DFT results

cubic InCu₄Re [F4̄3m, cubic], cell parameters taken from MnCu₄In
functional: r2SCAN
lowest optical phonon at the zone centre (negative if imaginary): 68.75 cm⁻¹

tetragonal BSi₂As [I4̄2d, tetragonal], +1% biaxial strain in (100), no Poisson relaxation
functional: r2SCAN
lowest optical phonon at the zone centre (negative if imaginary): 159.1 cm⁻¹

tetragonal Ca₂MgNBi [P4/mmm, tetragonal]
functional: HSE06
volume: 21.3 Å³ per atom

orthorhombic SnRb₂BrI₃ [Immm, orthorhombic], cell parameters taken from Cs₂SnBrI₃
functional: HLE16
remark: doubtful
mean electronic relative permittivity: 3.736
long-wavelength refractive index (mean over directions): 1.933

monoclinic TlKRb₂I₄ [P2/m, monoclinic], +1.2% [100] uniaxial strain
functional: r2SCAN
remark: without LO-TO splitting
top optical phonon: 108 cm⁻¹

Sr3BiBr3 [Pm-3m]
functional: r²SCAN+SOC
volume: 38.7 Å³ per atom

CdI2-type SiS2 [P-3m1], +1.2% shear strain between [11-20] and [0001]
functional: rev-vdW-DF2
theoretical smallest direct gap: 1.919 eV

tetragonal iron trigallide [P4₂/mnm, tetragonal]
functional: r2SCAN
energy of formation: -0.10 eV per atom
expt.: formation enthalpy -99.2 kJ/mol (powder, 298 K, direct synthesis calorimetry)

tetragonal Zn₄MgO₅ [I4̄, tetragonal]
functional: PBEsol
bulk modulus: 139 GPa

CaMgZnAl [F-43m]
functional: HSE06
remark: without LO-TO splitting
top optical phonon: 253 cm⁻¹

cubic Ca₄NaB₃N₆ [Im3̄m, cubic]
functional: PBEsol
volume: 13.3 Å³ per atom

hexagonal zinc telluride [P6₄22, hexagonal], -2.4% [11̄00] uniaxial strain
functional: HSE06
theoretical band gap: 1.48 eV
expt.: unstrained ZnTe (cubic, F-43m): band gap 2.26 eV (300 K)